Simulation summary

Chevrel-phase Mo3Se4 / hybrid DFT (HSE06) / theoretical widest gap near the Fermi level 1.457 eV / theoretical gap between filled and empty levels 0.123 eV [expt.: band gap 0 eV (Chevrel phase, a metal, no gap)]
orthorhombic RbKAuP (#40), point defect Au_K×, simulation box of 32 atoms / hybrid DFT (HSE06) / theoretical widest gap near the Fermi level 1.557 eV / theoretical gap between filled and empty levels 1.557 eV
Y2Si2O7 (P21/m) / HLE17 / theoretical widest gap near the Fermi level 6.472 eV / theoretical gap between filled and empty levels 6.472 eV
Rb2NiCl5 (I4mm), K substituting for Rb, 1 in 8 / r²SCANh / theoretical widest gap near the Fermi level 1.401 eV / theoretical gap between filled and empty levels 1.401 eV / net spin moment of the cell 4 μB / largest spin moment on one atom 0.968 μB
LaAuSTe (Pbcm), neutral Te interstitial, 32-atom cell / DFT-PBEsol / theoretical widest gap near the Fermi level 0.582 eV / theoretical gap between filled and empty levels 0.582 eV
CaF2-type uranium dinitride, point defect As_N, 1 in every 32 substituted / HISS / theoretical widest gap near the Fermi level 1.454 eV / theoretical gap between filled and empty levels 1.454 eV
orthorhombic zinc metavanadate (#38), point defect Zn_i×, simulation box of 36 atoms / hybrid DFT (HSE06) (remark: doubtful) / theoretical widest gap near the Fermi level 1.266 eV / net spin moment of the cell 2 μB [expt.: undoped ZnV2O6 (C2/m): band gap 2.09 eV (powder, diffuse reflectance)]
triclinic Cd8P15Te (#1) / hybrid DFT (HSE06) / theoretical widest gap near the Fermi level 1.405 eV / theoretical gap between filled and empty levels 0.000 eV
tetragonal In2Ga2AlN5 (#119) / GW (G₀W₀@PBE) / theoretical widest gap near the Fermi level 1.312 eV / theoretical gap between filled and empty levels 1.312 eV
ScHf2NbO8 (I-4) / DFT-PBEsol / theoretical widest gap near the Fermi level 3.238 eV / theoretical gap between filled and empty levels 3.238 eV
cubic strontium titanium trioxide (#221) / GW (G₀W₀@r²SCAN) / theoretical widest gap near the Fermi level 3.447 eV / theoretical gap between filled and empty levels 3.447 eV [expt.: band gap 3.2 eV (298 K)]
hexagonal beryllium monoxide (#176), point defect V_Be×, simulation box of 36 atoms / DFT-PBEsol / theoretical widest gap near the Fermi level 5.780 eV / theoretical gap between filled and empty levels 0.000 eV [expt.: undoped BeO (wurtzite, P63mc): band gap 10.6 eV]